First-principles data

At the PBEsol level, Cu4I3Br (P-43m) (remark: doubtful: differences from other cells or methods may come from unequal k-meshes, smearings or other settings) shows a mean electronic relative permittivity of 7.157 and a long-wavelength refractive index (mean over directions) of 2.675.

At the PBE+D3(BJ) level, a sheet of Sb2Te3 (R-3m) (2 layers) shows a computed smallest direct gap of 0.426 eV.

At the PBE level, the Zn2CdO3(11-20) surface (P3m1) (thickness t = 6.7 Å) shows an electron affinity of 4.80 eV.

According to SCAN, Sb2SSeTe (R3m) has a computed widest gap near the Fermi level of 0.372 eV and a computed gap between filled and empty levels of 0.372 eV.

According to r2SCAN, the GeSi2C2Sn(010) surface (Cm) (thickness t = 3.4 Å) has an ionization energy of 5.18 eV.

According to PBEsol, In at the Zn position (InZn) in zinc metatitanate (ZnTiO3) (P-1) (1 out of 6) has a lattice constant a of 3.182 Å, a lattice constant b of 5.893 Å, a lattice constant c of 6.630 Å, a mean distance from the doped site to its 6 nearest neighbours of 2.169 Å and a change in volume per atom of 2.212 %.

According to PBE, the neutral O interstitial (O_i) in WNbS3Se (P3m1) (supercell size: 24 atoms) has a density of states within about 0.4 eV of the Fermi level of 0.224 states/eV per atom.

At the PBE level, the tetragonal germania(100) surface (thickness t = 9.0 Å) shows a surface energy of 0.79 J/m2.

At the HSE06@PBE level, the MgCaGe(110) surface (F-43m) (thickness t = 9.6 Å) shows a computed smallest direct gap of 1.141 eV.

According to LDA, a neutral Se-on-Mo antisite defect (SeMo) (next to 3 S and 3 Se) in Mo2S3Se (P3m1) (supercell size: 24 atoms) has a computed widest gap near the Fermi level of 0.282 eV and a computed gap between filled and empty levels of 0.000 eV. In the lab, Mo2S3Se (alloy, P63/mmc) shows an optical gap of 1.79 eV (1 layer, photoluminescence).

At the PBE level, TaW2 (P-3m1) shows a lattice constant a of 4.550 Å, a lattice constant c of 2.793 Å, a density of 18.19 g/cm³, a mean distance to the nearest neighbour of 2.780 Å and a shortest distance between two atoms of 2.773 Å.

At the PBEsol level, the (11-20) surface of SnGe (R-3m) (4.4 Å film, hydrogen-capped) shows an electron affinity of 3.43 eV.

At the PBE+D3 level, O at the S position (OS) in sulphotsumoite (Bi3Te2S) (1 out of 6) (remark: doubtful: it includes the strain energy of another functional's geometry) shows a substitution energy of -0.35 eV.

At the PET-OMat-S (machine-learned potential) level, Os8Sc3Lu (P3m1) shows a shear modulus (Hill average) of 61.55 GPa, a Young's modulus (Hill average) of 169.5 GPa, a highest zone-centre vibration of the computed cell of 244.0 cm⁻¹, an energy of mixing from LuOs2 and ScOs2 in the P63/mmc structure of 0.208 meV/atom, a Poisson's ratio (Hill average) of 0.377 and a longitudinal speed of sound in a polycrystal of 4.572 km/s.

According to MACE-MPA-0 (machine-learned potential), MoGeSi (I4mm) has a shear modulus (Hill average) of 143.7 GPa, a Young's modulus (Hill average) of 344.2 GPa, an elastic constant C11 of 381.8 GPa, an elastic constant C12 of 116.4 GPa, an elastic constant C13 of 84.61 GPa and an elastic constant C33 of 372.0 GPa.

At the PBEsol level, the (10-10) surface of HgS (P63mc) (7.2 Å film) shows an ionization energy of 5.05 eV. Experimentally, HgS (phase not stated) has an ionisation energy of 5.9 eV (photoelectric threshold).

According to PBEsol, Al4Ga2P2Sb3As (P1) (remark: doubtful) has a hole mass (harmonic mean over directions) of 0.185 m_e.

According to r2SCAN, a neutral Zn vacancy (site 2 of 5) in MgZn5O6 (Cm) (36-atom cell, from the pure elements) has a formation energy of 6.19 eV.

According to r2SCAN, the CuPt-ordered Ga2AsSb(11-20) surface (thickness t = 4.2 Å) has an ionization energy of 5.22 eV.

According to vdW-DF-cx, the delafossite silver indium oxide(11-20) surface (R-3m) (thickness t = 8.2 Å) has an ionization energy of 5.08 eV.

At the vdW-DF-cx level, the Al2NiRu(110) surface (P4/mmm) (thickness t = 8.4 Å) shows a computed band gap of 0.00 eV.

According to PBE, VZrHf2N4 (Cmmm) (remark: doubtful: it includes the strain energy of another functional's geometry) has an energy of mixing from Hf3VN4 and Zr3VN4 in the Cmmm structure of -4.395 meV/atom.

At the PBE level, a neutral Li interstitial in Ge2Si3 (R3m) (40-atom cell) shows a largest shift of a host atom of 0.104 Å.

At the PBEsol level, Ru substituting for Co in CsCl-type CoSi (Pm-3m) (1 in 16) (remark: doubtful: the average over energy may be far from the value at the Fermi level itself, and can even change the other way) shows a density of states within about 0.4 eV of the Fermi level of 0.667 states/eV per atom and a spin polarisation near the Fermi level of -28.43 %.

At the PBEsol level, the (11-20) facet of strontium disilicide (SrSi2) (P-3m1) (thickness t = 7.9 Å) shows a mean distance to the nearest neighbour of 2.689 Å, a distance between the film's outermost nuclei of 6.404 Å and a shortest distance between two atoms of 2.347 Å.

According to PET-OMat-S+D3(BJ) (machine-learned potential), the AlInPAs(010) surface (Pm) (thickness t = 6.1 Å) has a surface energy of 0.87 J/m2.

According to PBEsol, the (010) surface of AuAl (P21/m) (5.2 Å film) (remark: doubtful: it includes the strain energy of another functional's geometry) has a surface energy of 1.15 J/m2.

At the r2SCAN level, Bi at the Te position (BiTe) (6-fold site) in Sn2GeSeTe2 (P3m1) (1 out of 8) shows a lattice constant a of 4.263 Å, a lattice constant c of 11.28 Å, a mean distance from the doped site to its 6 nearest neighbours of 3.158 Å and a change in volume per atom of -0.607 %.

According to HSE06@PBE, the (010) surface of Sr3As4 (Fdd2) (13.3 Å film) has an electron affinity of 2.50 eV.

According to PET-OMat-S (machine-learned potential), Sn2CuAu (P-6m2) has a shear modulus (Hill average) of 24.48 GPa, a Young's modulus (Hill average) of 65.89 GPa, an elastic constant C11 of 95.07 GPa, an elastic constant C12 of 59.81 GPa, an elastic constant C13 of 51.09 GPa and an elastic constant C33 of 130.5 GPa.

At the LDA level, Ga substituting for Al in α-AlF3 (R-3c) (1 in 8) (remark: doubtful: it includes the strain energy of another functional's geometry) shows a substitution energy of 4.10 eV.

According to r2SCAN, Sn at the Al position (SnAl) in fluorite-type CuAl2 (Fm-3m) (1 out of 16) has a density of states within about 0.4 eV of the Fermi level of 0.258 states/eV per atom.